HfV3O8 [Pmmm, no. 47], (001) biaxial strain, ε = +4.5%; BLYP; maximum local spin moment: 1.166 μB
BaMnO3 [P6_3mc, no. 186], in the ferromagnetic phase; GGA-PBEsol; maximum local spin moment: 2.687 μB [lab value: BaMnO3 (hexagonal, P63/mmc): ordered moment 3 μB (for Mn, 1.8 K)]
MnBi2Te4 [R-3m, no. 166]; rev-vdW-DF2; maximum local spin moment: 4.163 μB [lab value: ordered moment 4.04 μB (for Mn, 10 K, neutron powder diffraction)]
NaCrSi2O6 [C2/c, no. 15]; r²SCAN; maximum local spin moment: 2.870 μB [lab value: ordered moment 2.3 μB (for Cr)]
cubic EuTiO3, using the LaTiO3 cell parameters; GGA-PBEsol; maximum local spin moment: 6.495 μB
K2Bi2Cr2O7 [C2/m, no. 12]; r²SCAN; maximum local spin moment: 2.670 μB
NiPS3 [C2/m, no. 12], (001) biaxial strain, ε = +1%; LDA+U; maximum local spin moment: 1.388 μB [lab value: unstrained NiPS3 (monoclinic layered honeycomb, C2/m): ordered moment 1.05 μB (for Ni, quoted from earlier experiment)]
MnB4 [Immm, no. 71], alternating spin-up and spin-down (001) planes; GGA-PBEsol; maximum local spin moment: 0.583 μB; energy relative to the FM-initialized state: -5.72 meV per Mn atom
Li2LaV2O7 [I4/mmm, no. 139]; r²SCAN; maximum local spin moment: 0.530 μB
BiMn2SbO6 [R3, no. 146], ε_biax = +2.25% in the (0001) plane, all other strains zero; PBE+U; maximum local spin moment: 4.020 μB
CdMnTe2 [I-42d, no. 122]; r²SCAN (remark: not the ground state); maximum local spin moment: 4.413 μB
Ir2CoAl3 [C2/m]; GGA-PBE; maximum local spin moment: 0.211 μB
Ga2MnSi [Fm-3m], on the lattice of Ni2MnSi; GGA-PBEsol; maximum local spin moment: 0.281 μB
KLi3Fe4F12 [Pm, no. 6]; PBE+U; maximum local spin moment: 3.790 μB
PaCl4 [I4_1/amd, no. 141], using the PaBr4 cell parameters; r²SCAN; maximum local spin moment: 0.951 μB
K6PbNiO5 [P-1, no. 2]; PBE+U; maximum local spin moment: 1.690 μB
Ta2VO6 [P42/mnm]; PBE+U; maximum local spin moment: 2.610 μB
FeCo3Pd2 [P3m1, no. 156]; GGA-PBEsol; maximum local spin moment: 2.834 μB
Hf2TaTiO8 [P-4m2, no. 115]; r²SCAN; maximum local spin moment: 0.593 μB
V3CrSi3 [C2/m, no. 12]; GGA-PBE; maximum local spin moment: 0.000 μB
Li4CoF7 [F-43m]; LDA+U; maximum local spin moment: 3.213 μB
NaCrTeS4 [P2/m, no. 10], uniaxial strain ε = -4.5% along [010]; GGA-PBE; maximum local spin moment: 2.825 μB; elastic strain energy: 14.53 meV per atom; uniaxial stress (+ tensile, − compressive): -4.335 GPa
AuMnF4 [I4/mcm, no. 140]; r²SCAN; maximum local spin moment: 4.610 μB
MnPO3, sheet; WC (remark: not the ground state); maximum local spin moment: 4.537 μB
KMnCrF6 [Imma, no. 74]; r²SCAN; maximum local spin moment: 4.600 μB
MgMnF4 [Cmmm, no. 65], uniaxial strain ε = +1% along [010]; LDA (VWN); maximum local spin moment: 4.409 μB
layered Li2MnO3, at 3 GPa; DFT-LDA; maximum local spin moment: 2.505 μB [lab value: Li2MnO3 (C2/m) at ambient pressure: ordered moment 2.345 μB (for Mn, 6 K, neutron powder diffraction)]
CrFeCo6Si8 [R3, no. 146]; GGA-PBE; maximum local spin moment: 0.695 μB
NaTmO2 [I4_1/amd, no. 141]; r²SCAN; maximum local spin moment: 1.893 μB
A-type Gd2O3; HSE06+D3(BJ); maximum local spin moment: 6.843 μB
BiFe2AlO6 [R3, no. 146], strained +2.4% in shear between [1-100] and [0001]; PBEsol+U; maximum local spin moment: 4.277 μB
CoVAsO6 [Cc, no. 9]; HSE; maximum local spin moment: 2.561 μB